First-principles data

* GaSn3 (Fm-3m), at 3 GPa: TPSS (remark: doubtful) ⟨vF⟩ 11.31 10⁵ m/s
* TiVO4 (Pnc2), -1.2% biaxial strain in the (100) plane: DFT (PBE) magnetization M 0.17 Bohr magnetons per atom
* Pd3P2S8 (P-3m1), -1.5% biaxial strain in the (0001) plane, other dimensions held: rev-vdW-DF2 directional harmonic mean hole mass ⟨1/mh*⟩⁻¹ 1.089 mₑ
* RuCo2NiSi8 (ruthenium cobalt nickel silicide) (P2/m), +0.5% biaxial strain in the (001) plane: SCAN (remark: doubtful: the average over energy may be far from the value at the Fermi level itself, and can even change the other way) density of states within about 0.4 eV of the Fermi energy 0.314 states/eV per atom
* NaCuO (sodium copper oxide) (F-43m): DFT (PBE) average volume per atom 12.7 A^3/atom [experiment: NaCuO (I4/m): volume 15.31 Å³/atom (diffraction)]
* Sc4SiO8 (C2/m), at 1.5 GPa: DFT (PBEsol) average volume per atom 11.2 A^3/atom
* VMn2Sn intermetallic (Fm-3m): DFT (PBEsol) ΔEf -0.06 eV per atom
* CdSiSb2 (P3m1): DFT-LDA wavenumber of the lowest-lying optical phonon at the Brillouin zone centre (negative if imaginary) 30.90 cm-1
* NbTaAsP (Imm2): DFT (PBEsol) density of states within about 0.2 eV of the Fermi energy 0.152 states/eV per atom, ⟨vF⟩ 3.376 10⁵ m/s
* Ti2NbN3 (titanium niobium nitride) (P-3m1), -1% biaxial strain in the (0001) plane: DFT (PBE) lattice strain perpendicular to the (0001) planes 0.893 %
* NbNi3 (Pmmn), +2.4% biaxial strain in the (010) plane: AM05 density of states within about 0.2 eV of the Fermi energy 0.661 states/eV per atom
* W3Ag intermetallic (P2/m), +3% biaxial strain in the (010) plane: DFT (PBE) average volume per atom 17.0 A^3/atom
* HfTa2MoC4 (hafnium tantalum molybdenum carbide) (R3m), +3% uniaxial strain along [1-100]: DFT (PBEsol) average volume per atom 11.2 A^3/atom
* AlGaSeS (P3m1), +1.2% biaxial strain in the (0001) plane: PBE+D3(BJ) average volume per atom 23.3 A^3/atom
* w-BN (P63mc): r2SCAN+rVV10 calculated E_gap 5.66 eV [experiment: BN (phase not stated): band gap 6.0 eV]
* MgSnO3 (magnesium tin oxide) (R3c): GLLB-SC calculated minimum direct band gap 4.842 eV
* La2Ag4TlCd intermetallic (P4/mmm): MACE-MPA-0 (machine-learned potential) Voigt–Reuss–Hill shear modulus 13.25 GPa, E_VRH 36.71 GPa, stiffness matrix element C11 72.54 GPa, stiffness matrix element C12 41.12 GPa, stiffness matrix element C13 46.48 GPa, stiffness matrix element C33 68.26 GPa
* ZnO (zinc oxide) (P63/mmc): GW (G₀W₀@PBE) calculated minimum direct band gap 1.757 eV [experiment: ZnO (P63mc): band gap 3.37 eV (300 K)]
* RbOs2O6 (Fd-3m): WC density of states within about 0.4 eV of the Fermi energy 0.590 states/eV per atom
* In4Se3S (R3m), -0.8% biaxial strain in the (0001) plane: r2SCAN+D3(BJ) (remark: doubtful: it includes the strain energy of another functional's geometry) elastic strain energy -0.243 meV/atom
* YInN2 (yttrium indium nitride) (P21/m), -1.5% biaxial strain in the (010) plane: r2SCAN meta-GGA a-axis lattice constant 6.607 angstrom, unit-cell parameter b 4.882 angstrom, unit cell dimension c 7.442 angstrom, ρ 7.144 g/cc, mean nearest-neighbour distance 2.306 angstrom, shortest N–neighbor distance in the first coordination shell 2.273 angstrom
* BaCaTi2O6 (P4/mmm), +1.5% biaxial strain in the (001) plane: DFT (PBEsol) calculated minimum direct band gap 2.010 eV
* CrCoNi2B4 (chromium cobalt nickel boride) (Pm), +1.5% biaxial strain in the (001) plane: DFT (PBE) density of states within about 0.2 eV of the Fermi energy 0.459 states/eV per atom, elastic strain energy 3.999 meV/atom, average in-plane normal stress (+ tensile, − compressive) 5.584 GPa
* cubic perovskite CsGeBr3: DFT (PBEsol) electron band mass 0.07 mₑ
* TiSiO4 (Cmmm): PW91 directional harmonic mean hole mass ⟨1/mh*⟩⁻¹ 1.783 mₑ
* Hf3TiS8 (hafnium titanium sulfide) (P-3m1): rVV10 (remark: doubtful) electron band mass 1.17 mₑ
* LaMnCoGe2 (I-4m2): PET-OMat-S (machine-learned potential) (remark: not the ground state) bulk modulus B 93 GPa
* Zn4MgS3Se2 (R3m): vdW-DF-cx electron band mass 0.15 mₑ
* CoFe intermetallic (P-6m2), +2% uniaxial strain along [0001]: MEAM (force field) elastic strain energy 4.131 meV/atom, uniaxial stress (+ tensile, − compressive) 5.774 GPa
* W3Se5S, two-dimensional structure, +1% biaxial strain in its plane: DFT (PBE) calculated E_gap 1.48 eV
* B4N3P (Pmm2): GFN1-xTB (tight binding) bulk modulus B 293 GPa
* FeRhPtAl intermetallic (Pmmm): DFT-LDA magnetization M 0.94 Bohr magnetons per atom